- Ba2CoO4 in P21/c: r²SCAN+U ΔHf -2.26 eV atom⁻¹
- CuSbSe in Pnma: HSE06 calculated bandgap energy 0.50 eV
- Fe-langasite Sr₃Fe₃SbSi₂O₁₄: HSE06 calculated bandgap energy 4.08 eV
- Co₄Ga₃Ge in P4/mmm, (104) facet: r²SCAN vacuum work function 4.63 eV
- ordered inverse spinel Zn₂SnO₄ in P4₁22: r²SCAN+rVV10 K0 169 GPa [observed: Zn2SnO4 (inverse cubic spinel, Fd-3m): bulk modulus = 150 GPa (300 K, high-pressure synchrotron powder XRD)]
- 1T-NiTe2 in P-3m1, (0001) surface, no spin: r²SCAN+rVV10 vacuum work function 4.72 eV [observed: work function = 4.5 eV (single crystal, (0001) face, 300 K, low-energy cutoff in two-photon photoemission)]
- CsLaMgTe₃ in Cmcm: r²SCAN electronic part of the relative permittivity at the r²SCAN level 5.30
- In3GaBi4 in P-43m, (310) surface: r²SCAN+rVV10 specific surface energy 0.50 J/m^2
- HgGa₄P₄Se in R3m: HSE06+D3 calculated minimum direct band gap 1.85 eV, calculated band gap including spin-orbit coupling 1.73 eV, calculated density 5.38 g/cm³, signed distance to the hull of all other phases (positive above) 25 meV/atom
- KNaMg2Si4O10F2 in C2: r²SCAN calculated density 2.90 g/cm³, signed distance to the hull of all other phases (positive above) -30 meV/atom, cohesive energy per atom 5.79 eV atom⁻¹
- trigonal kalsilite (KAlSiO₄), (101̄0) facet: r²SCAN+rVV10 (remark: may be polar) specific surface energy 1.90 J/m^2
- SrAl₄O₇ in C2/c, Sr-site K: the study of a defect (r²SCAN, against HSE06's band edges) defect formation enthalpy at mid-gap EF under the growth conditions most favourable to the defect 0.47 eV
- rocksalt SrSe: r²SCAN+rVV10 mean atomic volume 30.4 Å³/atom [observed: volume = 30.23 Å³/atom (diffraction)]
- LiBaSrReN4 in P21/m, no spin: r²SCAN calculated density 6.02 g/cm³, cohesive energy per atom 4.97 eV atom⁻¹
- β-CsBiS2 in P21/c: HSE06 calculated bandgap energy 2.34 eV [observed: band gap = 1.43 eV (β, CsSbS2 type)]
- BaZn₂As₂ in P3̄m1: HSE06 calculated bandgap energy 0.94 eV [observed: BaZn2As2 (tetragonal ThCr2Si2-type (beta), I4/mmm): band gap = 0.23 eV (ceramic, four-probe dc conductivity)]
- BaGaBi₂ in Cccm, neutral Ga monovacancy: r²SCAN+rVV10 ΔM_tot per vacancy 0.00 Bohr magnetons
- SrAg₉Zn₂ in I4₁/amd, (100) facet: r²SCAN specific surface energy 0.93 J/m^2
- GaAlN2 in Pna21, (100) surface: r²SCAN semi-local DFT ionization potential (IP) 6.16 eV, electron affinity Eea calculated with a semilocal XC functional 2.56 eV
- CsBaI₃ in Pnma: r²SCAN+rVV10 K0 13 GPa
- Ca₄B₆O₁₃ in I4̄3m: a hybrid's calculation of manganese's light (HSE06 ΔSCF on r²SCAN+U's structure, scaled to measurement) Mn²⁺ emission energy 2.406 eV
- NiHf₂N₂ in I4/mmm: r²SCAN elongation of the Wulff shape 1, flatness of the Wulff polyhedron 1.19, Wulff area fraction of the main facet family 53 %, area-weighted mean surface energy from the Wulff construction 1.782 J/m^2, formation energy at a particle size of 5 nm -1.377 eV atom⁻¹, sphericity Ψ of the equilibrium particle shape 0.85
- Ca₂MgAl in Fm3̄m: r²SCAN+rVV10 elastic shear modulus 24 GPa, Young's modulus (Y) 58 GPa
- Cu₂ZnGeSe₂S₂ in Pmn2₁: HSE06 calculated minimum direct band gap 1.45 eV, calculated band gap including spin-orbit coupling 1.44 eV [observed: Cu2ZnGeSe2S2 (alloy, I-4): band gap = 1.69 eV (film, external quantum efficiency edge)]
- Ti₂W₂C₃ in C2/m: r²SCAN mean atomic volume 11.2 Å³/atom
- AgSbSe in Pnma: r²SCAN ΔHf -0.13 eV atom⁻¹
- RbIrS2 in R-3m: r²SCAN electronic part of the relative permittivity at the r²SCAN level 7.88
- cubic antiperovskite Ca₃PbO: r²SCAN+rVV10 mean atomic volume 22.4 Å³/atom [observed: volume = 22.77 Å³/atom (diffraction)]
- ErZrN₂ in R3̄m: r²SCAN elastic shear modulus 164 GPa, Young's modulus (Y) 397 GPa
- PbFCl-type SrClF: r²SCAN+rVV10 K0 58 GPa [observed: bulk modulus = 61 GPa]
- AlHf₄N₃ in P6₃/mmc, (101̄1) facet: r²SCAN specific surface energy 2.13 J/m^2
- NaSmTe₂ in R3̄m: r²SCAN+rVV10 calculated density 5.54 g/cm³, signed distance to the hull of all other phases (positive above) -92 meV/atom